Computed values

| formula | symmetry | case | theory | remark | result | experimental value |
|---|---|---|---|---|---|---|
| titanium orthosilicate (TiSiO4) | R-3m | at a pressure of 4 GPa | GGA-PBE | - | volume 19.9 Å³ per atom | - |
| GeSi3C3Sn | Pmm2 | uniaxially strained by +1.5% along [100] | TPSS | - | density of states within about 0.2 eV of the Fermi level 0.147 states/eV per atom | - |
| GaScO3 | C2/m | - | GGA-PBE | - | mean electron effective mass 0.43 electron masses | - |
| Mn2PBr | Cm | uniaxially strained by +2% along [100] | GGA-PBE | - | net magnetic moment 0.00 μB per atom | - |
| ordered Sc0.75Ga0.25N | P4/mmm | at the lattice parameters of Sc3InN4 | PET-OMat-S (machine-learned potential) | - | shear modulus (Hill average) 112.5 GPa; Young's modulus (Hill average) 269.7 GPa; elastic constant C11 338.7 GPa; elastic constant C12 16.83 GPa; elastic constant C13 102.9 GPa; elastic constant C33 220.8 GPa | - |
| ordered W0.5Mo0.5GeSi | Cmmm | +1.5% [100]/[010] shear strain | GGA-PBE | - | mean distance to the nearest neighbour 2.639 Å; shortest distance from Mo to its first shell of neighbours 2.649 Å; longest distance from Mo to its first shell of neighbours 2.740 Å | - |
| Li4NiPdAs4 | C2/m | - | GGA-PBEsol | - | density of states within about 0.2 eV of the Fermi level 0.196 states/eV per atom | - |
| Cu2GaAlO4 | P-3m1 | - | GGA-PBE | - | volume 10.8 Å³ per atom | - |
| ordered In0.5Ga0.5Se0.25Te0.75 | Fmm2 | - | SevenNet-l3i5 (machine-learned potential) | - | formation energy -0.35 eV per atom | - |
| Li2CoGeO4 | P2/m | - | WC | - | calculated band gap 0.00 eV | - |
| KCa4AsO3 | P-6m2 | -2% (10-10) biaxial strain | GGA-PBEsol | - | hole mass (harmonic mean over directions) 2.151 m_e | - |
| ordered CuInS0.5Se1.5 | C2 | - | LDA | - | calculated band gap 0.00 eV | CuInS0.5Se1.5 (alloy, I-42d): band gap = 1.0 eV (film, spray pyrolysis) |
| Ba2NbPbO6 | Amm2 | - | MACE-MPA-0 (machine-learned potential) | - | formation energy -2.47 eV per atom | - |
| YScAl4N6 | Cm | - | rev-vdW-DF2 | doubtful: it includes the strain energy of another functional's geometry | formation energy -1.64 eV per atom | - |
| diamond-cubic germanium | - | - | LDA | - | shear modulus (Hill average) 55.02 GPa; Young's modulus (Hill average) 131.8 GPa; elastic constant C11 127.7 GPa; elastic constant C12 45.14 GPa; elastic constant C44 66.68 GPa | shear modulus = 55.7 GPa (isotropic average), Young's modulus = 132 GPa, C11 = 126 GPa (diamond, 300 K), C12 = 48.23 GPa (single crystal, 298 K), C44 = 66.66 GPa (single crystal, 298 K) |
| LaZnSbSe | P4/nmm | - | LDA | doubtful | density of states within about 0.2 eV of the Fermi level 0.191 states/eV per atom | - |
| IrCoCu2Al4 | Cmm2 | uniaxially strained by +1.5% along [010] | GGA-PBE | - | volume 13.2 Å³ per atom | - |
| zinc-blende indium arsenide | F-43m | -2% (001) biaxial strain | GGA-PBEsol | - | volume 27.7 Å³ per atom | unstrained InAs (F-43m): volume = 27.79 Å³/atom (diffraction) |
| ScBiGa2O6 | R3 | - | SevenNet-0+D3(BJ) (machine-learned potential) | - | volume 11.5 Å³ per atom | - |
| Cs2AuInBr6 | Fm-3m | at the lattice parameters of Cs2AgInBr6 | HSE06 | - | calculated band gap 0.00 eV | - |
| Ru4HfTaSi4 | P4/mmm | - | r²SCAN | - | density 9.659 g/cm³; mean distance to the nearest neighbour 2.459 Å; lattice constant a 4.033 Å; lattice constant c 9.258 Å; mean distance from the Ta site to its 18 nearest neighbours 3.106 Å | - |
| InBAsBi | R3m | - | r2SCAN+D3(BJ) | - | density of states within about 0.2 eV of the Fermi level 0.035 states/eV per atom | - |
| Sc2InGaO6 | P-3m1 | +1.6% biaxial strain in the (0001) plane, other dimensions held | PW91 | - | mean electron effective mass 0.29 electron masses | - |
| silver metasilicate (Ag2SiO3) | Cmcm | - | HSE03 | - | calculated band gap 2.14 eV | - |